Calculated properties

formula  space group  system  theory  result  measured
Sn₂K₂O₃  R3̄m  -  HSE06+D3  volume per atom 20.2 Å3/atom  volume 21.28 Å³/atom (diffraction)
RhNiPr  Imma  -  r²SCAN  modulus of elasticity in shear 41 GPa; tensile modulus 111 GPa  -
double perovskite CuBiCs₂Cl₆ (111) surface  -  -  r²SCAN+rVV10  VBM depth below vacuum 4.56 eV  -
Mn₃Ca₂O₈  C2/m  -  r²SCAN, with HSE06's ε∞  total (electronic + ionic) dielectric constant 13.6  -
Al₄W₁₁ (1̄13) surface  P1̄  -  r²SCAN  surface energy γ 2.83 J m⁻²  -
GeS₂  I4̄2d  -  the study of doping limits (r²SCAN, against HSE06's band edges)  n-type Fermi-level pinning position below the conduction band edge 0.52 eV; E_F − E_V at the p-type doping limit 0.17 eV  -
ScSbSe  P4/nmm  -  r²SCAN  volume per atom 24.4 Å3/atom  -
ZrPdAl2  Cmcm  (132) surface  r²SCAN  WF 4.33 eV  -
thortveitite (Sc₂Si₂O₇)  C2/m  -  HSE  volume per atom 11.5 Å3/atom  volume 11.47 Å³/atom (diffraction)
Al₅Ti₃  Cmmm  -  r²SCAN  crystal elongation from the Wulff construction 1.084; flatness of the equilibrium crystal habit 1.01; weighted surface energy of the Wulff shape 1.62 J m⁻²; formation energy of a 5 nm nanoparticle -0.217 eV/atom; sphericity (Wulff construction) 0.92  -
TlSbP₂Se₆  P2₁  -  HSE  calculated band-gap energy 2.07 eV  band gap 1.68 eV (powder, diffuse reflectance)
PdSrSi (210) surface  P2₁3  -  r²SCAN  surface energy γ 1.09 J m⁻²  -